DFT results

crystal	space group	system	functional	remark	result	expt.
Sn8AuCo	C222	-	WC	-	N(E) within ~0.2 eV of E_F 0.386 states/eV per atom	-
Au2MnLa	P4/mmm	(001) biaxial strain, ε = +1%	DFT-PBEsol	-	lattice strain perpendicular to the (001) planes -1.014 %	-
SrAs2O6	P-31m	-	vdW-DF	-	C33 129.2 GPa; C44 42.21 GPa; Poisson's ratio ν_H in the Hill approximation 0.275; polycrystalline longitudinal elastic wave velocity v_l 6.143 km/s; speed of sound (shear waves, polycrystal) 3.424 km/s; elastic Debye temperature θ_D 474.8 K	-
IrPb	Pm-3m	-	DFT (LDA)	doubtful: it includes the strain energy of another functional's geometry	ΔE_f 0.62 eV atom⁻¹	-
indium metal	I4/mmm	-	DFT (r2SCAN)	-	V/N 26.8 Å³ per atom	volume = 26.14 Å³/atom (diffraction)
TiReS4	P-6m2	on the lattice of TiReSe4	DFT (LDA)	-	total magnetic moment per atom 0.00 μB per atom	-
ordered Zr0.5Hf0.5Si	Pmmm	constrained to the ZrTaSi2 lattice	DFT (LDA)	-	computed VBM–CBM gap 0.00 eV	-
tetragonal ZrOS	P4/nmm	+2% uniaxial strain along [110]	DFT-PBEsol	-	a-axis lattice constant 3.598 angstrom; unit-cell edge length c 6.292 angstrom; density 5.681 g/cm³; ⟨d_NN⟩ 2.357 angstrom; shortest S–neighbor distance in the first coordination shell 2.706 angstrom; largest S–ligand distance in the first coordination shell 3.027 angstrom	unstrained ZrOS (cubic, P213): density = 4.87 g/cm³
Sc2ZnPb	P4/mmm	+4.5% uniaxial strain along [100], other dimensions held	DFT-PBEsol	-	N(E) within ~0.2 eV of E_F 0.726 states/eV per atom; ⟨v_F⟩ 3.085 10⁵ m/s; strain energy 9.205 meV per atom; uniaxial stress σ (positive in tension) 2.938 GPa	-
Ni3Pt3Fe2	P4mm	(001) biaxial strain, ε_∥ = +2%, ε_⊥ = 0	DFT-PBEsol	-	⟨d_NN⟩ 2.547 angstrom; shortest Pt–neighbor distance in the first coordination shell 2.573 angstrom; largest Pt–ligand distance in the first coordination shell 2.778 angstrom	-
Au2Th	P6/mmm	-	DFT (r2SCAN)	-	N(E) within ~0.2 eV of E_F 0.554 states/eV per atom; ⟨v_F⟩ 5.290 10⁵ m/s	-
β-trisilicon tetranitride	-	-	PBE0@PBE	-	computed VBM–CBM gap 6.42 eV	Si3N4 (amorphous): band gap = 5.0 eV (298 K)
TaWGe2Si2	C2	-	PET-OMat-S (machine-learned potential)	without LO-TO splitting	highest phonon wavenumber at q = 0 (without LO–TO splitting) 386 cm-1	-
AgLiO	R3m	-	SevenNet-0 (machine-learned potential)	-	V/N 12.5 Å³ per atom	-
ordered Sn0.25Si0.75	P-4m2	constrained to the GeSi3 lattice	DFT-PBEsol	-	Voigt–Reuss–Hill shear modulus 41.94 GPa; E_VRH 112.3 GPa; C11 184.3 GPa; C12 71.80 GPa; C13 95.39 GPa; C33 154.8 GPa	-
Sn2VS6	P-3m1	-	DFT (LDA)	doubtful: it includes the strain energy of another functional's geometry	ΔE_f -0.61 eV atom⁻¹	-